Q: What does HSE06 give for a (100)-oriented surface of AgSSb in Pnma (film 18.5 angstroms in thickness)?
A: The computed band gap is 0.91 eV.

Q: What does PBEsol give for the (100) surface of LaIrPtSi2 in P4/nmm (4.2 Å film)?
A: The density of states within about 0.2 eV of the Fermi level is 0.862 states/eV per atom.

Task: estimate the r²SCAN+SOC result for a (101)-oriented surface of AgPdSn₄ in P4/mmm (film 7.6 angstroms in thickness) (remark: doubtful: it includes the strain energy of another functional's geometry).
Answer: surface energy 0.45 J/m2

Q: What does r2SCAN give for a neutral Mg vacancy in BaIn₈Mg₄ in C2/m (26-site supercell)?
A: The density of states within about 0.4 eV of the Fermi level is 0.405 states/eV per atom.

Q: What does r2SCAN give for Te₂Y in P4/nmm?
A: The lattice constant a is 4.450 Å, the lattice constant c is 8.890 Å, the density is 6.491 g/cm³, the mean distance to the nearest neighbour is 3.166 Å and the shortest distance between two atoms is 3.147 Å.
In the lab, Te2Y (P4/nmm) shows a = 4.291, c = 8.912 Å (Cu2Sb type).

Task: estimate the PBEsol result for As at the Si position in sillimanite (Al₂O₅Si) in Pnma (substituted fraction x = 1/4) (remark: doubtful: the cell isn't fully relaxed).
Answer: net spin moment of the cell 0.998 μB and largest spin moment on one atom 0.174 μB

Q: What does r²SCAN+D3(BJ)+SOC give for a (110)-oriented surface of orthorhombic SnTi₃ (film 10.0 angstroms in thickness)?
A: The density of states within about 0.2 eV of the Fermi level is 1.115 states/eV per atom.

Task: estimate the HSE06 result for B substituting for C in ZrTiCSe in P63mc (1 in 8).
Answer: substitution energy 0.52 eV

Q: What does HSE06 give for Ge substituting for B in Al3B2As5 in I-4m2 (1 in 10) (remark: doubtful: it includes the strain energy of another functional's geometry)?
A: The substitution energy is 0.20 eV.

Q: What does PBEsol give for a (110)-oriented surface of B2 ScZn in Pm3̄m (film 14.0 angstroms in thickness)?
A: The surface energy is 1.48 J/m2.

Q: What does PBEsol give for a neutral Al-on-Pt antisite defect in Al₅NiPt₂Ru₂ in P4/mmm (40-atom simulation cell, with respect to the elemental phases)?
A: The defect formation energy is 1.86 eV.

Q: What does r²SCAN+D3(BJ)-ATM give for vanadium at the Zn position (site 2 of 4) in ordered Cd₀.₃₇₅Hg₀.₁₂₅Zn₀.₅Te in R3m (substituted fraction x = 1/12) (remark: doubtful: it includes the strain energy of another functional's geometry)?
A: The substitution energy is 0.83 eV.

Task: estimate the PBEsol result for AgMgSn₂Sr in I4̄m2.
Answer: energy of formation -0.46 eV/atom

Q: What does LDA give for La at the Y position in Ag₅MgY₂ in I4/mmm (substituted fraction x = 1/8) (remark: doubtful: it includes the strain energy of another functional's geometry)?
A: The substitution energy is 0.54 eV.

Q: What does LDA give for CoCu₂Hf₂IrSc₂ in P4̄m2?
A: The density of states within about 0.4 eV of the Fermi level is 0.736 states/eV per atom.

Task: estimate the HSE06 result for As at the Se position in ordered BeSe₀.₂₅Te₀.₇₅ in P4̄m2 (substituted fraction x = 1/8).
Answer: computed widest gap near the Fermi level 2.527 eV and computed gap between filled and empty levels 0.000 eV

Q: What does PBEsol give for Ca4RhAu3 in R-3m?
A: The density of states within about 0.2 eV of the Fermi level is 0.488 states/eV per atom, the shear modulus (Hill average) is 25.61 GPa, the Young's modulus (Hill average) is 67.39 GPa, the elastic constant C11 is 99.36 GPa, the elastic constant C12 is 44.60 GPa and the elastic constant C13 is 40.18 GPa.

Q: What does r2SCAN give for Ga at the Si position (site 5 of 8) in ordered Si₀.₅Ge₀.₃₁₂₅Sn₀.₁₈₇₅ in P3m1 (substituted fraction x = 1/24)?
A: The lattice constant a is 4.025 Å, the lattice constant c is 26.78 Å, the mean distance from the doped site to its 4 nearest neighbours is 2.448 Å and the change in volume per atom is 0.190 %.

Task: estimate the PBEsol result for a neutral Mg vacancy (next to 12 Cu, 1 Mg and 3 Y) in Cu₈Mg₃Y in P1 (36-site supercell).
Answer: density of states within about 0.4 eV of the Fermi level 0.467 states/eV per atom

Task: estimate the PBEsol result for the (100) surface of LaGa3 in C2/m (10.9 Å film).
Answer: work function 3.83 eV

Task: estimate the r2SCAN result for AgF₆FrSn in P312.
Answer: computed band gap 3.09 eV

Task: estimate the DD-r²SCANH result for Te at the Sn position in La₂O₇Sn₂ pyrochlore (substituted fraction x = 1/8).
Answer: computed widest gap near the Fermi level 3.626 eV and computed gap between filled and empty levels 3.626 eV
Measurements on undoped La2O7Sn2 (pyrochlore, Fd-3m) find a band gap of 4.3 eV.

Task: estimate the LDA result for S at the Se position (site 2 of 4) in Mo₃Se₈V in Pmm2 (x_S = 3.12%).
Answer: density of states within about 0.4 eV of the Fermi level 0.351 states/eV per atom

Task: estimate the PBEsol result for a (001)-oriented surface of Fe₃N₂ in Pnma (film 16.5 angstroms in thickness).
Answer: surface energy 2.12 J/m2

Q: What does BLYP give for the (100) surface of WPtAu in P4/nmm (6.9 Å film)?
A: The density of states within about 0.2 eV of the Fermi level is 0.703 states/eV per atom.

Task: estimate the PBEsol result for AgORa₂ReS₅ in I4mm.
Answer: volume 22.1 Å³/atom

Task: estimate the r2SCAN result for the (11-20) surface of ScInS2 in P63/mmc (3.7 Å film).
Answer: surface energy 0.46 J/m2

Q: What does PBEsol give for CoRh₂Sb in I4/mmm?
A: The net moment is 0.50 μB/atom.
Experimentally, it has a saturation moment per atom of 0.65 μB (tetragonal D0_22 Heusler, single crystal, 2 K, magnetometry).

Task: estimate the HSE06 result for a neutral Ta vacancy (site 1 of 2) in NiS₆Ta₃ in P6₃22 (40-site supercell).
Answer: density of states within about 0.4 eV of the Fermi level 0.208 states/eV per atom, spin polarisation near the Fermi level 22.01 %, net spin moment of the cell 6.461 μB and largest spin moment on one atom 1.453 μB

Task: estimate the HSE06 result for AlCrHfRu in F4̄3m.
Answer: net moment 0.75 μB/atom

Task: estimate the HSE06 result for the (001) surface of rock-salt ThC in Fm-3m (7.9 Å film) (remark: doubtful: it includes the strain energy of another functional's geometry).
Answer: surface energy 0.96 J/m2

Q: What does r2SCAN give for MgSc₄Y in P4/mmm?
A: The volume is 25.8 Å³/atom.